Computed values

Calculations on BaAl2H2 (P-3m1) with r2SCAN meta-GGA yield an enthalpy of formation of -0.43 eV per atom.
With GGA-PBEsol, we obtain for tetragonal CrAsSiO (P4/nmm, No. 129) an enthalpy of formation of -0.44 eV per atom.
Calculations on cubic hafnium palladium germanide HfPdGe (F-43m, No. 216) with vdW-DF2 yield an enthalpy of formation of -0.54 eV per atom.
With PET-OMat-S (machine-learned potential), we obtain for rhombohedral YMn₂Zn intermetallic (R3m, No. 160) an enthalpy of formation of -0.05 eV per atom.
Calculations on trigonal ZrV₂S₃Se₃ (P3m1, No. 156) with DFT-LDA (remark: doubtful: it includes the strain energy of another functional's geometry) yield an enthalpy of formation of -1.02 eV per atom.
With SevenNet-0 (machine-learned potential), we obtain for monoclinic MgZn₂SbAs (C2/m, No. 12) an enthalpy of formation of -0.21 eV per atom.
Calculations on triclinic cesium mercury zirconium sulfide Cs₂Hg₃Zr₂S₈ (P-1, No. 2) with r²SCAN+rVV10 yield an enthalpy of formation of -1.15 eV per atom.
With MACE-MPA-0 (machine-learned potential), we obtain for Sc2ZrGaN (P4/mmm) an enthalpy of formation of -1.11 eV per atom.
Calculations on tetragonal LuSbO₄ (I4₁/a, No. 88) with AM05 (remark: doubtful: it includes the strain energy of another functional's geometry) yield an enthalpy of formation of -2.21 eV per atom.
With PET-OMat-S (machine-learned potential), we obtain for YLuCo4Ge4 (Cmmm) an enthalpy of formation of -0.59 eV per atom.
Calculations on tetragonal cesium rubidium sulfide Cs₃RbS₂ (P-4m2, No. 115) with PET-MAD-S 1.6 (machine-learned potential) yield an enthalpy of formation of -1.24 eV per atom.
Calculations on hexagonal HfNbCN (P-6m2, No. 187) with HSE06 hybrid DFT (remark: doubtful: it includes the strain energy of another functional's geometry) yield an enthalpy of formation of -1.13 eV per atom.
With MACE-MPA-0 (machine-learned potential), we obtain for rhombohedral TaAl₄ intermetallic (R-3m, No. 166) an enthalpy of formation of -0.06 eV per atom.
With r²SCAN+D3(BJ), we obtain for orthorhombic molybdenum tungsten nitride MoW₂N₆ (C222, No. 21) an enthalpy of formation of -0.22 eV per atom.
With r²SCAN+D3(BJ)-ATM, we obtain for hexagonal CsCaAt₃ (P6₃/mmc, No. 194) an enthalpy of formation of -1.86 eV per atom.
With GGA-PBEsol, we obtain for orthorhombic magnesium zinc telluride Mg₂ZnTe₃ (Cmc2₁, No. 36) an enthalpy of formation of -0.67 eV per atom.
With rVV10, we obtain for orthorhombic ZrGeS₃Se (Cmc2₁, No. 36) an enthalpy of formation of -0.95 eV per atom.
Calculations on orthorhombic Hf₂V₂CN₃ (Cmmm, No. 65) with r2SCAN meta-GGA yield an enthalpy of formation of -1.34 eV per atom.
Experiment gives LiNbO3 (R3c) a formation enthalpy of -1342 kJ/mol (rhombohedral, powder, 298 K, oxide melt solution calorimetry with thermochemical cycle). Calculations on trigonal LiNbO₃ with r2SCAN meta-GGA yield an enthalpy of formation of -2.80 eV per atom.
With HSE06 hybrid DFT, we obtain for tetragonal Al₆P₂As₃Sb (P-4m2, No. 115) an enthalpy of formation of -0.58 eV per atom.
Calculations on orthorhombic SrCd₄Se₂S₃ (Immm, No. 71) with vdW-DF2 yield an enthalpy of formation of -0.88 eV per atom.
With r²SCAN+rVV10, we obtain for rhombohedral AsSb₃STe₅ (R3m, No. 160) an enthalpy of formation of -0.11 eV per atom.
With GGA-PBEsol, we obtain for monoclinic Au₂SnBi₂ intermetallic (P2₁/m, No. 11) an enthalpy of formation of -0.04 eV per atom.
With r2SCAN meta-GGA, we obtain for TiNbCu2Si4 (P4mm) an enthalpy of formation of -0.46 eV per atom.